Calculated properties

Q: What does AM05 give for ZnSe (cell parameters taken from MnSe)?
A: The calculated E_g is 1.03 eV.
In experiments on unstrained ZnSe (zincblende, F-43m), the band gap is 2.67 eV.

Task: estimate the HSE06 result for SrTiN₂ (space group No. 129).
Answer: calculated E_g 1.91 eV
In experiments on it, the band gap is 1.63 eV (polycrystal, optical absorption edge).

Task: estimate the HSE06@PBE result for ordered Cd₀.₅Zn₀.₅PbO₂ (space group No. 99) (at 3 GPa).
Answer: calculated E_g 1.44 eV

Task: estimate the r²SCAN result for ordered SrZr₀.₅Ti₀.₅O₃ (space group No. 127).
Answer: calculated E_g 2.41 eV

Q: What does GW (G₀W₀@PBE) give for Sb₂Se₂Te (space group No. 160) (remark: doubtful: the step to a band edge, which was taken from another method's bands, may not hold here)?
A: The calculated E_g is 0.24 eV.

Task: estimate the PBE+D3(BJ) result for K₄BePAs (space group No. 160) ([1-100]–[0001] shear strain: +2.25%).
Answer: calculated E_g 0.77 eV

Q: What does GW (G₀W₀@PBE) give for MgCdHF₃ (space group No. 63) (at 12 GPa)?
A: The calculated E_g is 7.83 eV.

Q: What does r²SCAN give for cubic perovskite CsCaF3 (space group Pm-3m)?
A: The calculated E_g is 8.13 eV.

Q: What does HSE06@PBE give for LaLuAl₂O₆ (space group No. 121) (+2% biaxial strain parallel to (001))?
A: The calculated E_g is 5.83 eV.

Q: What does MS2 give for HgPbSTe (space group No. 160)?
A: The calculated E_g is 0.00 eV.

Q: What does HSE06@PBE give for tetragonal HfO₂?
A: The calculated E_g is 6.54 eV.
As measured, HfO2 (phase not stated) has a band gap of 5.5 eV.

Q: What does HSE06@PBE give for a sheet of BiAsSe2Te?
A: The calculated E_g is 1.40 eV.

Q: What does PW91 give for TiGeO4 (space group Pmmm)?
A: The calculated E_g is 1.32 eV.

Task: estimate the LDA result for Ba₂TiSnO₆ (space group No. 123) (+2% biaxial strain parallel to (110)).
Answer: calculated E_g 2.11 eV

Q: What does PBE0 give for rock-salt PbTe (+1% biaxial strain parallel to (001))?
A: The calculated E_g is 1.75 eV.
Measurements on unstrained PbTe (rock salt, Fm-3m) find a band gap of 0.32 eV (300 K, earlier experiment).

Task: estimate the vdW-DF-cx result for IrNi₃SiGe₃ (space group No. 6).
Answer: calculated E_g 0.00 eV

Q: What does TPSS give for NbMoN2 (space group P-3m1)?
A: The calculated E_g is 0.00 eV.

Task: estimate the LDA result for 2H-WS₂ (space group No. 194).
Answer: calculated E_g 0.81 eV
Experimentally, WS2 (P63/mmc) has a band gap of 1.4 eV (layered van der Waals crystal, 300 K, ionic liquid-gated ambipolar transistor transfer curves).

Task: estimate the PW91 result for ordered Sc₀.₄In₀.₂Al₀.₄N (space group No. 71).
Answer: calculated E_g 1.43 eV

Task: estimate the LAK result for MgCd₂SnO₄ (space group No. 38) ([010] axis strained uniaxially by +2%).
Answer: calculated E_g 0.96 eV

Task: estimate the r²SCAN result for ordered Cs₀.₅Na₀.₅Cl (space group No. 166).
Answer: calculated E_g 5.29 eV

Q: What does PBE give for Ti2VTa2C5 (space group R-3m) (+0.75% biaxial strain in the (0001) plane)?
A: The calculated E_g is 0.00 eV.

Q: What does HSE06@PBE give for InGaO₃ (space group No. 161) (+1.5% biaxial strain parallel to (0001))?
A: The calculated E_g is 3.07 eV.
Measurements on unstrained InGaO3 (β-Ga2O3 type, C2/m) find a band gap of 3.3 eV (approximate).

Task: estimate the LDA result for rock-salt ZrS (space group No. 225).
Answer: calculated E_g 0.00 eV
Measurements on ZrS (Fm-3m) find a band gap of 0 eV (NaCl type, a metal, no gap).